Computed values

r2SCAN+U predicts that Cu23CrO24 (P-1) has a largest atomic magnetic moment of 2.84 Bohr magnetons, a J_s of 0.00 T and an energy of the lowest non-ferromagnetic order relative to the ferromagnetic state of -36 meV per magnetic atom.

In experiments on MgTe (P63mc), the density is 3.86 g/cm³ (wurtzite, calculated density). In experiments on MgTe (phase not stated), the cohesive energy is 2.86 eV per atom (heats of formation). r2SCAN+rVV10 gives wurtzite MgTe (P63mc) a D_calc of 3.77 g/cc and a crystal binding energy relative to isolated atoms of 3.19 eV atom⁻¹.

r2SCAN+rVV10 gives a B_i center in monoclinic AgSn2Sb3 (No. 9) a lattice volume expansion due to a single boron interstitial of -12.4 Å³ and a change in total cell magnetisation on addition of one boron atom of 0.00 Bohr magnetons.

r2SCANh gives argyrodite-type Ag7TaS6 (No. 7) an E_form of -0.41 eV atom⁻¹.

HSE06, as a correction to r2SCAN+rVV10 predicts that triclinic Sr3Ga4O9 (100) (No. 2) has an IP (HSE06) of 6.30 eV and a depth of the HSE06 conduction band edge below the vacuum level at the most stable surface of 1.56 eV.

G0W0@r2SCAN gives monoclinic YHfF7 (No. 4) a computed difference between the direct and fundamental G0W0 band gaps without excitonic effects of 0.04 eV.

r2SCAN predicts that the (11-3) surface of Ta3Nb2Ge4 (P21/c) has a work function Φ of 4.27 eV.

r2SCAN gives monoclinic MgNb2O6 (No. 12) a shear modulus G of 50 GPa and a Young's modulus (Y) of 132 GPa.

r2SCAN predicts that hexagonal Sr2Pd3 (No. 194) has a magnetic moment of 0.00 μ_B/atom.

r2SCAN gives hexagonal BaCuP (20-23) (No. 194) a surface energy of 0.74 J m⁻².

r2SCAN+rVV10 gives monoclinic SrPt2As2 (No. 14) a volume of 19.7 Å³/atom.

r2SCAN+rVV10 predicts that tetragonal Li2CaGeSe4 (101) (No. 121) has a surface energy of 0.54 J m⁻².

Experiment gives Mg2Si (Fm-3m) a shear modulus of 47.6 GPa (single crystal, isotropic average of measured single-crystal elastic constants). Experiment gives Mg2Si (antifluorite, Fm-3m) a Young's modulus of 120 GPa. r2SCAN gives anticotunnite Mg2Si a shear modulus G of 32 GPa and a Young's modulus (Y) of 81 GPa.

r2SCAN predicts that ScNbSb (I4/mmm) has a D_calc of 6.78 g/cc, a formation energy with respect to competing phases of 34 meV per atom, a crystal binding energy relative to isolated atoms of 5.05 eV atom⁻¹ and a DOS(E_F) of 0.59 per eV per atom.

r2SCAN+rVV10 predicts that the (001) surface of AgAl3As2Te2 (P-4m2) has a semi-local DFT electron affinity (EA) of 3.35 eV and an ionization energy (IE) calculated with a semilocal XC functional of 4.41 eV.

PBEsol gives Zr8C3N4 (C2/m) an incompressibility of 232 GPa.